Simulation summary

Compound, Symmetry, Case, Functional, Remark, Result, measured
orthorhombic NbRh (100), Pmma, thickness t = 13.6 Å, LDA, -, calculated band gap 0.00 eV, "bulk NbRh (phase not stated): band gap 0 eV (a metal, no gap)"
tetragonal Rh3Ni3Cu2Al8, P4/mmm, "neutral Rh_Al (14-fold site), 32-site supercell, all Δμ = 0 relative to the elemental phases", vdW-DF2, doubtful: it includes the strain energy of another functional's geometry, defect formation energy 1.22 eV, -
monoclinic YLuBiSbO8, C2, -, PBEsol, -, average volume per atom 12.5 Å³ per atom, -
monoclinic aluminum orthoniobate, C2/c, "neutral V_Nb, 24-atom supercell", HSE12s, -, calculated energy gap between occupied and unoccupied states 1.087 eV; total magnetic moment per cell 5 μ_B; highest spin magnetic moment among all atomic sites 0.900 μ_B, -
La2Pt2Si3Ge, Amm2, -, PET-MAD-S 1.6 (machine-learned potential), -, transverse sound velocity v_t of the polycrystalline aggregate 2.326 km s⁻¹; Debye temperature (elastic) 284.5 K, -
monoclinic SiSn, Pm, "Bi_Sn (site 3 of 6), 1 out of 12", LDA, -, calculated energy gap between occupied and unoccupied states 0.000 eV, -
monoclinic BaPt4Pd8, C2/m, "neutral Pd_i, 26-atom supercell", r2SCAN, -, maximum change in position of a host atom 0.385 Å, -
BaSr2Al2SnO9, P-3m1, -, MS-B86bl, -, E_f -2.33 eV atom⁻¹, -
monoclinic SrPd2Ga, C2/m, -, PBEsol, -, density of states N(E) averaged over approximately E_F ± 0.4 eV 0.390 states/eV per atom, -
filled β-Mn-type Mo3Ni2N, -, "neutral V_Mo, 24-atom supercell", LDA, -, density of states N(E) averaged over approximately E_F ± 0.4 eV 0.799 states/eV per atom, -
monoclinic Cu2HgSiSeSTe2, Cm, -, MS0, doubtful: it includes the strain energy of another functional's geometry, E_f -0.19 eV atom⁻¹, -
Cr3C2, R-3c, -, SG4, -, calculated band gap 0.00 eV, "Cr3C2 (Pnma): band gap 0 eV (metallic, no gap)"
monoclinic Mo5Se9Te, Cm, "2D sheet, 2 ML", r2SCAN+D3(BJ), -, calculated lowest direct bandgap 1.281 eV, "MoSe1.8Te0.2 (alloy, P63/mmc): optical gap 1.49 eV (1 layer, photoluminescence peak)"
orthorhombic LaBiO3, Pnma, -, MACE-MPA-0 (machine-learned potential), -, average volume per atom 17.4 Å³ per atom, -
triclinic vanadium(IV) oxyfluoride, P1, -, HSE06, -, calculated widest band gap in the vicinity of the Fermi level 2.858 eV; calculated energy gap between occupied and unoccupied states 2.858 eV; highest spin magnetic moment among all atomic sites 1.567 μ_B, -
tetragonal Pd5BiSe, P4/mmm, "Ge_Bi, 1 out of 4", mBEEF, doubtful: it includes the strain energy of another functional's geometry, energy of substitution -0.20 eV, -